1. C28H22O2S4 [No. 14], P = 1 GPa: r2SCAN+D3(BJ) (remark: doubtful: two programs disagree under rVV10) change in volume -6.664 %
2. CoNi5 [Cmmm]: MEAM (force field) volume 11 Å³ per atom
3. GaMnRh2 [No. 225], same cell size and shape as Co2MnGa: AM05 calculated band gap 0.0 eV
4. F8InNa5 [No. 82]: DFT-PBEsol onset of strong absorption (10 per μm) 5.595 eV, reflectance at 589 nm 3.729 %, refractive index at 589 nm 1.479, extinction coefficient at 589 nm 0.000, refractive index at 193 nm 1.450, extinction coefficient at 193 nm 0.426
5. Co2Np [No. 166]: DFT-r2SCAN (remark: doubtful: the cells may be in different spin or electronic states, so their differences needn't come from the stated change) density of states within about 0.4 eV of the Fermi level 1.242 states/eV per atom, spin polarisation near the Fermi level -36.31 %, largest spin moment on one atom 3.917 μB [experiment: Co2Np (cubic Laves phase (MgCu2 type), Fd-3m): ordered moment = 0.5 μB (for Np, neutron diffraction or Mössbauer)]
6. Nb2Co2SiGe [P-4m2], -2.4% uniaxial strain along [001]: MACE-MPA-0 (machine-learned potential) volume 15 Å³ per atom
7. Co3SnY3 [No. 63]: DFT-PBEsol (remark: doubtful: two programs disagree under PBEsol) largest spin moment on one atom 0.619 μB
8. C5N4 [R3c]: BEEF-vdW energy of formation 0.6 eV per atom
9. AlTa3 [No. 71]: DFT-r2SCAN density of states within about 0.2 eV of the Fermi level 0.763 states/eV per atom, mean Fermi velocity 3.562 10⁵ m/s
10. Mo2ReTe8V [No. 44], +2% biaxial strain in (010), no Poisson relaxation: DFT-HSE06 calculated band gap 0.7 eV
11. rhombohedral Gd6O12U: DFT-PBEsol lattice constant a 9.999 Å, lattice constant c 9.455 Å, density 8.357 g/cm³, mean distance to the nearest neighbour 2.182 Å
12. ordered MoIn0.5Ga0.5O4 [No. 44], P = 7.5 GPa: DFT-r2SCAN net moment 0.2 μB per atom
13. CuCoAl [P-62m]: rMS-RPBEl calculated band gap 0.0 eV
14. O6ScSr2Ta [No. 123], uniaxially strained by +1% along [001]: DFT-r2SCAN calculated band gap 1.7 eV
15. C9H6AuClN3PS3 [No. 2], P = 6 GPa: r2SCAN+D4 volume 11 Å³ per atom [experiment: C9H6AuClN3PS3 (P-1) at ambient pressure: volume = 14.03 Å³/atom (100 K, diffraction)]
16. CH2N4 [No. 1]: PET-OMat-S+D3(BJ) (machine-learned potential) volume 11 Å³ per atom
17. CdGeTeO6 [P-31c]: MS0 (remark: doubtful) hole mass (harmonic mean over directions) 1.095 m_e
18. Ni2Ti3Zn [No. 123]: DFT-r2SCAN energy of formation -0.3 eV per atom
19. PoSe3 [Im-3m]: DFT-r2SCAN calculated band gap 0.0 eV
20. ordered Sn1.5Si1.5N4 [No. 5]: TASK mean electron mass 0.31 electron masses
21. CdCeCu [No. 189]: PBEsol+SOC density of states within about 0.2 eV of the Fermi level 2.483 states/eV per atom, largest spin moment on one atom 0.045 μB
22. AlAuGeSe4 [No. 82]: DFT-r2SCAN shear modulus (Hill average) 20.59 GPa, Young's modulus (Hill average) 52.86 GPa, elastic constant C11 57.86 GPa, elastic constant C12 27.90 GPa, elastic constant C13 33.59 GPa
23. NbSe2 [No. 136]: DFT-HSE06 density of states within about 0.2 eV of the Fermi level 0.450 states/eV per atom
24. CoPtGeSi [Pmc21], +5.4% shear strain between [001] and [100]: DFT-r2SCAN mean distance to the nearest neighbour 2.333 Å, shortest distance from Co to its first shell of neighbours 2.286 Å, longest distance from Co to its first shell of neighbours 2.926 Å
25. C23H12F3NO6Te4 [No. 2]: DFT (LDA) (remark: doubtful) mean electron mass 4.95 electron masses
26. InO3Sc [No. 31]: MACE-MPA-0+D3(BJ) (machine-learned potential) (remark: without LO-TO splitting) top optical phonon 628 cm⁻¹
27. BiK2O6Ru [No. 225]: DFT-PBEsol (remark: doubtful: two programs disagree under PBEsol) bulk modulus 107 GPa
28. Co3SiU2 [No. 194], (0001) in-plane biaxial strain of +1.2%: DFT (LDA) net moment 0.0 μB per atom
29. CSbTi6 [No. 148]: SCAN+rVV10 density of states within about 0.2 eV of the Fermi level 0.592 states/eV per atom
30. Ca3Nb2O8 [No. 166]: MS2 energy of formation -2.9 eV per atom
31. CuGa2NiZn4 [No. 123]: PET-OMat-S (machine-learned potential) (remark: doubtful: the cell is unstable against strain in DFT) elastic constant C11 97.83 GPa, elastic constant C12 68.91 GPa, elastic constant C13 68.12 GPa, elastic constant C33 212.4 GPa, elastic constant C44 46.61 GPa
32. FeS [No. 194]: DFT-HSE06 (remark: doubtful: a missing or small moment may come from starting with too little spin, or none) calculated smallest direct gap 1.060 eV [experiment: FeS (hexagonal troilite, P-62c): band gap = 0.04 eV]